Mo6IrPt [Pm-3, No. 200], superlattice with 1/1 periodicity by PET-MAD-S 1.6 (machine-learned potential) => average volume per atom 15.4 Å³/atom
PbGeC2 [P63mc, No. 186] by DFT-PBE => average volume per atom 15.4 Å³/atom
Ga3AsSb2 [P3m1, No. 156] by DFT (r2SCAN) => average volume per atom 26.8 Å³/atom
RbAu3PI [P3m1, No. 156] by DFT-PBE => average volume per atom 35.3 Å³/atom
ordered W0.5Mo0.5SeS [P3m1, No. 156], superlattice with 2/2 periodicity by PET-OMat-S+D3(BJ) (machine-learned potential) => average volume per atom 18.7 Å³/atom
BaPtAl [P-6m2, No. 187] by DFT-PBE => average volume per atom 27.6 Å³/atom
Fe2PtB3 [Cmcm] by DFT-PBE (remark: not the ground state) => average volume per atom 8.9 Å³/atom
Sc4AlGaN6 [P4/mmm, No. 123], superlattice with 1/1 periodicity by DFT-PBEsol => average volume per atom 10.5 Å³/atom
aluminum arsenide (AlAs) by DFT (r2SCAN) => average volume per atom 22.9 Å³/atom; vs observed: volume = 22.67 Å³/atom (diffraction)
ordered Al0.5Ga0.5P [P-4m2, No. 115], superlattice with 4/4 periodicity by PET-OMAD-S (machine-learned potential) => average volume per atom 20.3 Å³/atom
MnFeS2O8 [C2/m, No. 12], superlattice with 1/1 periodicity by MACE-MPA-0 (machine-learned potential) => average volume per atom 12.8 Å³/atom
WSTe [P63mc] by PBE+D3(BJ) => average volume per atom 20.4 Å³/atom
TaNbCN [Pmm2, No. 25], superlattice with 2/2 periodicity by DFT (r2SCAN) => average volume per atom 11.2 Å³/atom
TaVN2 [Imm2, No. 44] by DFT-PBEsol => average volume per atom 9.6 Å³/atom
ordered Mg0.5Cd0.5GeAs2 [I-4, No. 82], superlattice with 1/1 periodicity by MACE-MPA-0 (machine-learned potential) => average volume per atom 26.0 Å³/atom
ordered Ge0.5Sn0.5S0.5Se0.5 [P4/mmm, No. 123] by PET-OMat-S (machine-learned potential) => average volume per atom 24.1 Å³/atom
Bi2FeRuO6 [R3, No. 146], superlattice with 2/2 periodicity by MACE-MPA-0 (machine-learned potential) => average volume per atom 13.1 Å³/atom
ordered Hf0.5Ti0.5H2 [P4/nmm, No. 129], superlattice with 2/2 periodicity by MACE-MPA-0 (machine-learned potential) (remark: doubtful: it relaxed to a cell whose proportions differ from the given one's by over 8%) => average volume per atom 8.0 Å³/atom
HCaOCl [P63mc, No. 186] by DFT-PBE => average volume per atom 16.4 Å³/atom
chalcopyrite magnesium germanium arsenide by DFT (r2SCAN) => average volume per atom 24.6 Å³/atom
L10 PtFe [P4/mmm] by EAM (force field) => average volume per atom 12.8 Å³/atom; vs observed: volume = 13.80 Å³/atom (diffraction)
tin carbide (SnC) [P63mc, No. 186] by MACE-MPA-0 (machine-learned potential) => average volume per atom 16.2 Å³/atom
MoTeSe [R3m] by DFT (LDA) => average volume per atom 22.0 Å³/atom
ordered Cs0.25K0.75CdSb [P2/m, No. 10] by DFT-PBE (remark: doubtful) => average volume per atom 37.7 Å³/atom
palladium (Pd) by PET-OMat-S (machine-learned potential) => average volume per atom 15.3 Å³/atom; vs observed: volume = 14.71 Å³/atom (diffraction)
PtAu [P4/mmm, No. 123], superlattice with 1/1 periodicity by WC => average volume per atom 16.3 Å³/atom
Zr2N [P42/mnm, No. 136] by SevenNet-l3i5 (machine-learned potential) => average volume per atom 16.4 Å³/atom
cubic perovskite LaScO3 [Pm-3m] by DFT-PBE => average volume per atom 13.5 Å³/atom; vs observed: LaScO3 (Pnma): volume = 13.31 Å³/atom (diffraction)
LiTi2O3 [P-3m1, No. 164] by SevenNet-l3i5 (machine-learned potential) => average volume per atom 9.5 Å³/atom
Ta2NbCrP4 [Pmm2, No. 25], superlattice with 1/1 periodicity by DFT-PBE => average volume per atom 15.1 Å³/atom
K2PtSeS [Pmmm, No. 47], superlattice with 1/1 periodicity by DFT-PBE => average volume per atom 26.6 Å³/atom
ordered Sn0.5Ge0.5S1.5Se0.5 [P3m1, No. 156], superlattice with 1/1 periodicity by PBE+D3(BJ) => average volume per atom 21.6 Å³/atom